At the DFT (r2SCAN) level, Li2CaHf2N4 in R-3m shows a theoretical electronic band gap of 1.44 eV.
At the DFT (r2SCAN) level, a (0001)-oriented Ga3RhO6 surface in No. 148 (remark: with the H2O split) shows an energy of adsorption of H2O at a metal or metalloid ion site of -1.01 eV and an E_ads(H2O) − E_ads(NH3) on a metal or metalloid ion of -0.06 eV.
According to DFT (r2SCAN), a (211)-oriented NdB3C3 surface in No. 223 has a surface energy of 0.83 J m⁻².
At the DFT (PBEsol) level, Ti19Ge4N16 in No. 166 shows a ΔE_f of -1.69 eV atom⁻¹.
At the an estimate of Ce³⁺'s light (PBEsol ΔSCF and a learned potential's force constants, scaled to measurement) level, SrCaBN2H in No. 62 shows a predicted energy of the 5d–4f luminescence of Ce³⁺ of 1.92 eV.
According to r2SCAN+rVV10, Ga2P2HCl in P21/m has a shear modulus G of 19 GPa and a Young's modulus E of 47 GPa.
At the r2SCAN+U level, Na4LiCu5O6F2 in No. 11 shows a ΔE_f of -1.50 eV atom⁻¹.
At the hybrid DFT (HSE06) level, CaB5C2N2H3 in No. 8 shows a theoretical minimum direct band gap of 3.16 eV, a ρ_calc of 2.12 g/cc and a signed distance to the hull of all other phases (positive above) of 68 meV/atom.
According to DFT (r2SCAN), a (10-10)-oriented IrPt3Sb4 surface in No. 164 has a surface energy of 0.69 J m⁻².
At the r2SCAN+U level, a (001)-oriented Ca4V2O9 surface in No. 2 shows a surface energy of 0.56 J m⁻².
According to DFT (r2SCAN), Co8Mn7CrS16 in No. 81 has a ΔE_f of -0.77 eV atom⁻¹.
At the DFT (r2SCAN) level, BiCuCl4 in No. 91 shows a ΔE_f of -0.95 eV atom⁻¹.